Formula; Symmetry; Case; Theory; Remark; Result; experiment
CsK₂MnSe₄; I4̄2m, No. 121; spins parallel; AM05; -; max. atomic spin moment ms 1.843 Bohr magnetons; -
MnAl₂; P4/mmm, No. 123; spins parallel; HSE06 hybrid DFT; doubtful; max. atomic spin moment ms 2.642 Bohr magnetons; -
CaCr₂S₄; P2/m, No. 10; spins parallel; rev-vdW-DF2+U+SOC; -; "max. atomic spin moment ms 3.222 Bohr magnetons; maximum absolute m_orb over all atomic sites 0.023 Bohr magnetons"; -
GdSH; P4/nmm, No. 129; -; HSE06+SOC; -; "max. atomic spin moment ms 6.819 Bohr magnetons; maximum absolute m_orb over all atomic sites 0.009 Bohr magnetons"; -
CrGaF₆; R3̄, No. 148; -; RS-DDH; -; max. atomic spin moment ms 2.859 Bohr magnetons; -
Cs2RbMnO4; Imm2; spins up-up-down; TASK; -; max. atomic spin moment ms 1.929 Bohr magnetons; -
Mn5HgS4Se2; P3m1; -; r2SCAN meta-GGA; -; max. atomic spin moment ms 4.494 Bohr magnetons; -
Li₂ReI₆; P3̄1m, No. 162; -; PBEsol+SOC; not the ground state; "max. atomic spin moment ms 2.082 Bohr magnetons; maximum absolute m_orb over all atomic sites 0.069 Bohr magnetons"; -
Bi3RuFe2O9; P-3m1; -; HSE06 hybrid DFT; -; max. atomic spin moment ms 4.089 Bohr magnetons; -
KMnBiCl₆; P312, No. 149; spins alternating (0001) planes; BEEF-vdW; -; max. atomic spin moment ms 4.484 Bohr magnetons; -
MnPd₅; Amm2, No. 38; -1.5% uniaxial strain along [100]; r2SCAN meta-GGA; doubtful: the result may have an error that comes from the set-up or the analysis; max. atomic spin moment ms 4.301 Bohr magnetons; -
Ca₂CrSbO₆; C2/m, No. 12; spins 120° spiral; DFT (PBEsol); -; "max. atomic spin moment ms 2.689 Bohr magnetons; total energy with respect to the solution started from parallel spins 12.79 meV per Cr atom"; Ca2CrSbO6 (P21/c): ordered moment 2.564 μB (for Cr, 2 K, neutron powder diffraction)
Na₂ScTiO₄; P2/m, No. 10; -; TASK; -; max. atomic spin moment ms 0.904 Bohr magnetons; -
NpBi; Fm-3m; -; HSE12s; -; max. atomic spin moment ms 3.633 Bohr magnetons; ordered moment 2.42 μB (for Np)
CrSiS3; R-3; -; PBE0; not the ground state; max. atomic spin moment ms 3.121 Bohr magnetons; -
U3O8; P-62m; -; TASK; -; max. atomic spin moment ms 0.815 Bohr magnetons; -